Computed values

Calculations on a (10-10)-oriented surface of BiAu in P6₃/mmc (4.0 Å film) with HSE06 hybrid DFT yield a calculated electronic band gap of 0.00 eV.

With HSE06 hybrid DFT, we obtain for Ni₃Cs₂Te₄ in Fmmm a calculated electronic band gap of 1.43 eV.

With HSE06 hybrid DFT, we obtain for a thin film exposing the (11-20) face of ZnSnSbBi (about 9 Å thick (on the ordered crystal's own axes), with P for the outermost Bi) a calculated electronic band gap of 0.63 eV.

Calculations on Sr2Ag2Zn in C2/m with BEEF-vdW yield a calculated electronic band gap of 0.00 eV.

Calculations on CoLaSb₂ in P4/nmm with PBEsol+SOC yield a calculated electronic band gap of 0.00 eV.

Calculations on a (10-10)-oriented surface of Y₃AsS₂ in P-3m1 (13.6 Å film) with HSE06 hybrid DFT yield a calculated electronic band gap of 0.00 eV.

Calculations on a (11-20)-oriented surface of TbLiSe₂ in R-3m (4.0 Å film) with HISS yield a calculated electronic band gap of 3.85 eV.

Calculations on SnGe2 in Imma with HSE06 hybrid DFT yield a calculated electronic band gap of 0.00 eV.

With rMS-RPBEl, we obtain for SnCu₈Ge in P422 a calculated electronic band gap of 0.00 eV.

Calculations on a (001)-oriented surface of NbZrO₄ in C2/m (12.8 Å film) with r2SCAN+D3(BJ) (remark: doubtful: a missing or small moment may come from starting with too little spin, or none) yield a calculated electronic band gap of 0.00 eV.

Calculations on the (11-20) surface of Ti4AuC2As in P-6m2 (6.2 Å film) with r2SCAN+SOC yield a calculated electronic band gap of 0.00 eV.

Calculations on a (11-20)-oriented surface of Ni₂IrSb₆ in P-31m (6.6 Å film) with HSE06 hybrid DFT yield a calculated electronic band gap of 0.00 eV.

Calculations on Pd₄Zr₃HfGe₄ in Cm with HSE06 hybrid DFT yield a calculated electronic band gap of 0.00 eV.

With HSE06 hybrid DFT, we obtain for ZnCo₃ in P4/mmm a calculated electronic band gap of 0.00 eV.

Calculations on PdRhY₂ in Fm-3m with mBEEF yield a calculated electronic band gap of 0.00 eV.

Calculations on Ga₅AlZn₂Ti₄ in Cm with HSE12s yield a calculated electronic band gap of 0.00 eV.

When YBO2Se (Cmc21) is measured, the band gap is 3.45 eV (optical). With revTPSS, we obtain for YBO₂Se in Cmc2₁ a calculated electronic band gap of 2.50 eV.

Calculations on the (100) surface of MoGeSi in P4/nmm (3.4 Å film) with DFT-LDA yield a calculated electronic band gap of 0.00 eV.

With r2SCAN+D3(BJ), we obtain for a sheet of HfPt2S2Se4 in C2/m (2 layers) (remark: doubtful: the cells may differ in a second way, such as a distortion that only some of them made, so their differences needn't come from the stated change) a calculated electronic band gap of 1.13 eV.

Calculations on the (010) surface of Sr2N2F in C2/c (6.3 Å film) with r2SCAN meta-GGA yield a calculated electronic band gap of 0.00 eV.

Calculations on the (010) surface of Hf2TiIrO8 in Cmm2 (10.1 Å film) with HSE06 hybrid DFT yield a calculated electronic band gap of 0.00 eV.

With TPSS, we obtain for pyrite-type GeN2 in Pa-3 a calculated electronic band gap of 2.64 eV.

Experimentally, bulk Cu2YbSi2 (I4/mmm) has a band gap of 0 eV (a metal, no gap). With v2-sregTM, we obtain for a (100)-oriented surface of Cu₂YbSi₂ in I4/mmm (7.8 Å film) (remark: 4f levels left out) a calculated electronic band gap of 0.00 eV.

Calculations on Ga₃RhSc₄ in P4/mmm with DFT (PBEsol) yield a calculated electronic band gap of 0.00 eV.

In the lab, bulk Tl2Te3 (C2/c) shows a band gap of 0.7 eV. Calculations on the (010) surface of Tl2Te3 in C2/c (12.9 Å film) with SG4 yield a calculated electronic band gap of 0.68 eV.

Calculations on the (110) surface of Ca2PdAu in Fm-3m (7.5 Å film) with HISS+SOC yield a calculated electronic band gap of 0.00 eV.

With r2SCAN+rVV10, we obtain for MnRhNiGa in F-43m a calculated electronic band gap of 0.00 eV.

With HSE06 hybrid DFT, we obtain for a (100)-oriented surface of Mn₂LuGe₂ in I4/mmm (5.8 Å film) a calculated electronic band gap of 0.00 eV.

Calculations on Sn₆Mg₅Ca in C2/m with rev-vdW-DF2 yield a calculated electronic band gap of 0.00 eV.

Calculations on a thin film exposing the (100) face of Ga₂Ru₂La₂C (about 13 Å thick (on the ordered crystal's own axes)) with HSE12s+SOC yield a calculated electronic band gap of 0.00 eV.

Calculations on a (100)-oriented surface of AlGaAu₂Ca in I-4m2 (8.3 Å film) with r2SCAN meta-GGA yield a calculated electronic band gap of 0.00 eV.

With r2SCAN+SOC, we obtain for In₂RuZr₆ in P-62m a calculated electronic band gap of 0.00 eV.